Simulation summary

| Formula | Symmetry | Case | Theory | Remark | Result | measured |
|---|---|---|---|---|---|---|
| Bi2 Fe1 O6 Sc1 | No. 146 | - | GGA-PBE | doubtful | conduction-band effective mass 3.78 m0 | - |
| chalcopyrite CuGaTe2 | I-42d | - | GGA-PBEsol | - | bulk modulus B_0 56 GPa | bulk modulus = 44 GPa (chalcopyrite) |
| Hg2MgTe3 | P3m1 | - | AM05 | without LO-TO splitting | highest optical phonon frequency at Γ 245 1/cm | - |
| Mo2 S1 Se1 Te2 | No. 156 | - | LDA | doubtful: it includes the strain energy of another functional's geometry | enthalpy of formation -0.55 eV atom⁻¹ | - |
| matlockite (PbFCl) | No. 129 | ε_biax = -2.25% in the (001) plane | CHGNet 0.3.0 (machine-learned potential) | - | mean atomic volume 21.0 Å³/atom | unstrained PbFCl (P4/nmm): volume = 20.31 Å³/atom (diffraction) |
| Mo1 O6 Te1 | - | ultrathin sheet, fixed WMoO₆ cell | r2SCAN+SOC | doubtful | electron affinity 7.78 eV | - |
| Al1 Fe2 Mn1 | No. 139 | ε_biax = +1.5% in the (100) plane | LDA | - | magnetic moment 0.00 μB/atom | unstrained Al1 Fe2 Mn1 (Fm-3m): saturation moment per atom = 0.33 μB (spontaneous magnetisation) |
| Al2Ru | P-3m1 | on the lattice of Al2Cu | r²SCAN | - | average DOS within approximately ±0.2 eV of the Fermi level 0.530 states/eV per atom | - |
| Ge2BiSb3Te8 | Cm | - | SCAN | doubtful: it includes the strain energy of another functional's geometry | enthalpy of formation 0.02 eV atom⁻¹ | - |
| Cu1 Na3 O3 | No. 136 | ε_biax = +0.75% in the (110) plane | GGA-PBEsol | doubtful | calculated smallest valence-to-conduction band gap at the same k-point 1.149 eV | - |
| MnCoAlSi | F-43m | +1.5% uniaxial strain along [111] | vdW-DF-C09 | doubtful | average DOS within approximately ±0.2 eV of the Fermi level 0.752 states/eV per atom | - |
| ZrTiVN3 | P3m1 | -1% biaxial strain in the (11-20) plane | GGA-PBEsol | - | mean atomic volume 9.7 Å³/atom | - |